DFT results

CsMnZrF7 (Cmcm) was studied in HSE, where its calculated smallest direct gap equals 6.08 eV.
Within r²SCAN+rVV10, Rb4AgAuSb2 (C2/m) is found to have a calculated smallest direct gap of 1.41 eV and a calculated band gap including spin-orbit coupling of 1.36 eV.
U3SrBa2N8 (No. 160) was studied in HSE, where its calculated smallest direct gap equals 2.52 eV, its calculated band gap including spin-orbit coupling equals 2.14 eV and its calculated lowest direct bandgap including spin-orbit interaction equals 2.22 eV.
Within HSE, K4P2O7 (tetrapotassium pyrophosphate) (No. 194) is found to have a calculated smallest direct gap of 5.43 eV and a calculated band gap including spin-orbit coupling of 5.43 eV.
Within HSE, OsTl3Na2O6 (No. 12) is found to have a calculated smallest direct gap of 0.16 eV.
GaKRb2Sb2 (No. 72) was studied in HSE, where its calculated smallest direct gap equals 1.39 eV, its calculated band gap including spin-orbit coupling equals 1.21 eV and its calculated lowest direct bandgap including spin-orbit interaction equals 1.21 eV.
Ti3SeBr7 (P3) was studied in HSE, where its calculated smallest direct gap equals 2.37 eV.
LaSiTe3 (No. 14) was studied in HSE, where its calculated smallest direct gap equals 2.23 eV, its calculated band gap including spin-orbit coupling equals 1.79 eV and its calculated lowest direct bandgap including spin-orbit interaction equals 2.04 eV.
Within HSE, Na2Cu3Ge4O12 (P-1) is found to have a calculated smallest direct gap of 3.92 eV.
Within HSE, AgMgO2 (Cmmm) is found to have a calculated smallest direct gap of 0.50 eV, a calculated band gap including spin-orbit coupling of 0.42 eV and a calculated lowest direct bandgap including spin-orbit interaction of 0.50 eV.
Within HSE, MnCaLi2Cl8 (No. 2) is found to have a calculated smallest direct gap of 1.68 eV.
Experiment gives SnSe (Pnma) a smallest direct gap of 1.07 eV (orthorhombic (GeS-type, Pnma), single crystal, 20 K, photoreflectance) and a band gap of 0.92 eV (orthorhombic GeSe-type). α-SnSe (Pnma) was studied in GW (G0W0 from r²SCAN), where its calculated smallest direct gap equals 1.52 eV, its spectral weight of the quasiparticle peak at the VBM equals 0.77, its Z(CBM) equals 0.79, its calculated band gap including spin-orbit coupling equals 1.25 eV and its calculated lowest direct bandgap including spin-orbit interaction equals 1.50 eV.
Mg2K3Br7 (No. 65) was studied in HSE, where its calculated smallest direct gap equals 4.75 eV and its calculated band gap including spin-orbit coupling equals 4.43 eV.
SrKPSe4 (No. 11) was studied in r²SCAN+rVV10, where its calculated smallest direct gap equals 1.88 eV.
Within HSE, CdPbAg2F8 (No. 119) is found to have a calculated smallest direct gap of 0.81 eV, a calculated band gap including spin-orbit coupling of 0.74 eV and a calculated lowest direct bandgap including spin-orbit interaction of 0.74 eV.
Within GW (G0W0 from r²SCAN), AlZn2AgS4 (No. 121) is found to have a calculated smallest direct gap of 3.39 eV, a spectral weight of the quasiparticle peak at the VBM of 0.78, a Z(CBM) of 0.81, a calculated band gap including spin-orbit coupling of 3.39 eV and a calculated lowest direct bandgap including spin-orbit interaction of 3.39 eV.